## SnCdO2 [P4/nmm]
LDA results
volume: 19 Å^3/atom

## hexagonal Hf₅Ge₃ [P6₃/mcm, no. 193]
PET-OMat-S (machine-learned potential) results
volume: 19 Å^3/atom

## rhombohedral Cd₄RbAs₃ [R3̄m, no. 166], +2% (0001) biaxial strain
PET-OMat-S (machine-learned potential) results
volume: 29 Å^3/atom
experimental value: unstrained Cd4RbAs3 (R-3m): volume = 26.70 Å³/atom (200 K, diffraction)

## orthorhombic CdSnCs₂Br₃Cl₃ [Pmmm, no. 47]
MACE-MPA-0 (machine-learned potential) results
volume: 36 Å^3/atom

## tetragonal LiInO [P4/mmm, no. 123]
PBE results
volume: 14 Å^3/atom

## orthorhombic NiPtCoFe [Pmmm, no. 47], +0.8% (001) biaxial strain
PW91 results
volume: 13 Å^3/atom

## YSc2In2N5 [Imm2], -0.8% biaxial strain in the (001) plane
PBEsol results
volume: 12 Å^3/atom

## FeB-type NiY
PBEsol results
volume: 19 Å^3/atom
experimental value: volume = 20.34 Å³/atom (diffraction)

## trigonal Ga₃PSb₂ [P3m1, no. 156], pressure: 4.5 GPa
PBE results
volume: 25 Å^3/atom

## rhombohedral SnHg₅ [R32, no. 155], +3% strain applied along the [0001] axis
PBE results
volume: 27 Å^3/atom

## AgCu3O2 [R-3m]
MACE-MPA-0+D3(BJ) (machine-learned potential) results
volume: 14 Å^3/atom

## cubic Zn₃Ta [Pm3̄m, no. 221]
MACE-MPA-0 (machine-learned potential) results
volume: 15 Å^3/atom

## ScY2GaN4 [Cm], at 7.5 GPa
PBEsol results
volume: 14 Å^3/atom

## trigonal Hg₂CdSeTe₂ [P3m1, no. 156]
Stillinger-Weber (force field) results
volume: 32 Å^3/atom

## orthorhombic MoGeSi [Cmcm, no. 63]
PBEsol results
volume: 14 Å^3/atom

## tetragonal Mo₃Nb₃C₄ [P4mm, no. 99]
r2SCAN results
volume: 12 Å^3/atom

## monoclinic HfGeO₄ [C2/m, no. 12]
r2SCAN results
volume: 13 Å^3/atom
experimental value: HfGeO4 (I41/a): volume = 10.34 Å³/atom (diffraction)

## tetragonal Co₂RhTa [P4/mmm, no. 123]
PET-OMat-S (machine-learned potential) results
volume: 13 Å^3/atom

## Cd3MgTe4 [Cmmm]
PBEsol results
volume: 27 Å^3/atom

## trigonal Al₃GaB₂N₆ [P3m1, no. 156], pressure: 12 GPa
LDA results
volume: 9 Å^3/atom

## orthorhombic SiGe [Pmma, no. 51], +1.2% (100) biaxial strain
GFN1-xTB (tight binding) results
volume: 23 Å^3/atom

## trigonal VAg₂F₆ [P3̄m1, no. 164]
PBE+D3(BJ) results
volume: 19 Å^3/atom

## Co4B3 [C2/c], +3% biaxial strain in the (100) plane
MACE-MPA-0 (machine-learned potential) results
volume: 9 Å^3/atom

## hexagonal Pt₆GeSi₂ [P6̄, no. 174]
PET-OMAD-S (machine-learned potential) results
volume: 15 Å^3/atom